Computed values

Compound & Symmetry & System & lab value & Method & Remark & Result \\
\hline
RbC8 & P6/mmm & -1% biaxial strain in the (0001) plane & - & DFT-PBEsol & - & cell volume per atom 13.0 Å^3/atom \\
germanium monoselenide & - & isolated sheet, +0.75% uniaxial strain along the shortest lattice vector & - & DFT-PBEsol & - & lattice parameter a 3.971 Å; b-axis lattice constant 4.030 Å; average nearest-neighbor distance 2.504 Å; out-of-plane distance between the outermost atoms 2.651 Å; shortest bond length from Se to its first coordination sphere 2.504 Å; longest Se–neighbour distance in the first coordination sphere 2.680 Å \\
B4PAsSb2 & Pm, No. 6 & - & - & PET-OMat-S (machine-learned potential) & - & B0 116 GPa \\
Sc2InGaS6 & R3, No. 146 & - & - & vdW-DF-cx & without LO-TO splitting & top zone-centre optical mode 344 cm^-1 \\
NbW2 & Fmmm, No. 69 & - & - & DFT-PBEsol & - & crystallographic density Dx 15.74 g/cm^3; average nearest-neighbor distance 2.725 Å; lattice parameter a 3.183 Å; b-axis lattice constant 4.500 Å; unit cell dimension c 13.57 Å; mean distance d_avg of the 8 nearest atoms from the Nb site 2.775 Å \\
Al3Ge & P63/mmc & on the lattice of Ga3Ge & - & DFT-PBE & - & average nearest-neighbor distance 2.980 Å; mean distance d_avg of the 12 nearest atoms from the Al site 2.998 Å \\
Mg3PCl3 & Pm-3m & - & - & DFT-PBE & doubtful & hole effective mass (harmonic mean over directions) 0.677 m0 \\
Ba3ZrSn2O9 & Cmmm & - & - & DFT-PBE & - & longest Ba–neighbour distance in the first coordination sphere 2.998 Å \\
Ruddlesden–Popper Li2SrNb2O7 & I4/mmm, No. 139 & biaxially strained by +1% in the (001) plane & - & HSE06@PBE & - & theoretical lowest direct bandgap 3.937 eV \\
MoTa2VO8 & Cm, No. 8 & biaxially strained by -1% in the (001) plane & - & DFT-r2SCAN & - & theoretical band gap 0.21 eV \\
ZrSnSSe3 & P3m1, No. 156 & - & - & r²SCAN+D3(BJ) & - & cell volume per atom 25.2 Å^3/atom \\
rhombohedral perovskite lanthanum aluminum oxide & - & - & - & SevenNet-l3i5 (machine-learned potential) & - & energy relative to the I4/mcm phase -0.89 meV/atom \\
KLaTiNbO6 & F-43m, No. 216 & at 2.5 gigapascals & - & DFT-PBEsol & - & lattice parameter a 7.859 Å; crystallographic density Dx 5.675 g/cm^3; average nearest-neighbor distance 2.119 Å; mean distance d_avg of the 6 nearest atoms from the Ti site 1.950 Å \\
ordered Zr0.25Ti0.75Si2 & C222, No. 21 & - & - & DFT-PBEsol & - & electronic density of states near the Fermi level (within about 0.4 eV) 0.343 states/eV per atom \\
Cd2SbBr & P3m1, No. 156 & at 4 gigapascals & - & PBE+D3(BJ) & - & electronic density of states near the Fermi level (within about 0.4 eV) 0.216 states/eV per atom \\
VTa & Cmmm, No. 65 & - & - & DFT-PBEsol & without LO-TO splitting & top zone-centre optical mode 220 cm^-1 \\
YFeCu & Imma, No. 74 & - & - & DFT-PBEsol & - & magnetic moment 0.44 μ_B/atom \\
NbP & I41md & - & - & DFT-r2SCAN & - & cell volume per atom 16.0 Å^3/atom \\
barium hafnium sulfide & Pm-3m, No. 221 & - & - & GW (G0W0@PBE) & - & theoretical band gap 1.32 eV \\
ordered Hg0.5Zn0.5S & Cm, No. 8 & uniaxially strained by +3% along [010], zero transverse strain & - & DFT-r2SCAN & - & hole effective mass (harmonic mean over directions) 0.351 m0; strain energy 5.669 meV/atom; uniaxial stress (tension positive) 2.691 GPa \\
CoNi3Si4 & Pm, No. 6 & - & - & vdW-DF-cx & - & electronic density of states near the Fermi level (within about 0.2 eV) 0.290 states/eV per atom \\
Pb2HfTiO6 & R3m, No. 160 & - & - & rev-vdW-DF2 & - & hole effective mass (harmonic mean over directions) 0.625 m0 \\
Bi2Se & P-3m1, No. 164 & biaxially strained by +2.4% in the (10-10) plane & - & DFT (LDA) & - & electronic density of states near the Fermi level (within about 0.4 eV) 0.428 states/eV per atom \\
W2MoSi6 & C222, No. 21 & [001] axis strained uniaxially by -0.5% & - & DFT-PBEsol & - & cell volume per atom 13.3 Å^3/atom \\
Ga3NAs2 & P3m1 & - & - & DFT-PBE & - & cell volume per atom 19.6 Å^3/atom \\
GeSb2Te4 & I-4m2 & - & - & DFT-PBE & - & cell volume per atom 32.2 Å^3/atom \\
NiCu2Al3 & P-3m1 & - & - & DFT-r2SCAN & doubtful: it includes the strain energy of another functional's geometry & heat of formation -0.38 eV per atom \\
BaMnSb2 & I4/mmm & +1% biaxial strain in the (001) plane & BaMnSb2 (I4/mmm): ordered moment 3.95 μB (for Mn, at 4 K, by neutron diffraction, on a single crystal) & DFT-r2SCAN & - & largest local magnetic moment (spin contribution) 4.148 Bohr magnetons \\
Ta3VO10 & Pm, No. 6 & [010] axis strained uniaxially by -2% & - & DFT-PBE & - & longest O–neighbour distance in the first coordination sphere 2.240 Å; mean ε_trans 0.617 % \\
Ti3Nb3Al2C4 & P-3m1, No. 164 & - & - & rSCAN & - & cell volume per atom 13.1 Å^3/atom \\
TaW & Cmmm, No. 65 & biaxially strained by +2.4% in the (001) plane & - & DFT-PBE & without LO-TO splitting & top zone-centre optical mode 182 cm^-1 \\
scandium(III) oxide & C2/m, No. 12 & - & Sc2O3 (Ia-3): volume 11.96 Å³/atom (diffraction) & r²SCAN+rVV10 & - & cell volume per atom 11.9 Å^3/atom \\